Calculated properties

| crystal | symmetry | system | measured | theory | remark | result |
|---|---|---|---|---|---|---|
| SrAg2GeS4 | Pmn21 | (100) plane strained biaxially by +3%, remaining dimensions unchanged | unstrained SrAg2GeS4 (tetragonal Ag2BaGeS4 type, I-42m): band gap 1.73 eV (powder, diffuse reflectance) | SCAN+rVV10 | - | theoretical Eg 1.53 eV |
| Ti2CrZn | P4/mmm | - | - | AM05 | - | theoretical Eg 0.00 eV |
| BaCa3S4 | Cmmm | - | - | DD-RSH-CAM | - | theoretical Eg 3.83 eV |
| rubidium hexafluoroiridate(V) | R-3m | using the KIrF6 cell parameters | - | hybrid DFT (HSE06) | - | magnetization M 0.25 μ_B/atom |
| Ti2Co2Cu2PbAl | P-4m2 | - | - | DFT-PBEsol | - | theoretical Eg 0.00 eV |
| tin disulfide | Fd-3m | at 1 GPa | SnS2 (CdI2 type (C6), P-3m1) at ambient pressure: smallest direct gap 2.88 eV (direct transition, optical absorption) | hybrid DFT (HSE06) | - | theoretical direct gap Eg,dir 2.271 eV; reciprocal of the direction-averaged inverse hole effective mass 0.786 m₀ |
| KTlInF7 | Immm | Imm2 configuration, 100% heteroatomic pairs | - | hybrid DFT (HSE06) | - | formation energy per atom -2.43 eV per atom |
| Ti7Ni6 | R-3m | - | - | BEEF-vdW | doubtful: it includes the strain energy of another functional's geometry | formation energy per atom -0.34 eV per atom |
| Rb5AgO2Te | P4/mmm | - | - | MACE-MPA-0 (machine-learned potential) | - | formation energy per atom -1.02 eV per atom |
| CuPS3 | P42/mnm | at 2 GPa | - | hybrid DFT (HSE06) | - | volume per atom 20.2 Å³ per atom |
| BSiSbN4 | R3 | - | - | hybrid DFT (HSE06) | - | lattice constant a 4.838 Å; lattice parameter c 15.01 Å; mass per unit volume 3.547 g cm⁻³; nearest-neighbor distance averaged over all atoms 1.552 Å |
| TiNi2Al5 | I4/mmm | - | - | hybrid DFT (HSE06) | - | volume per atom 13.6 Å³ per atom |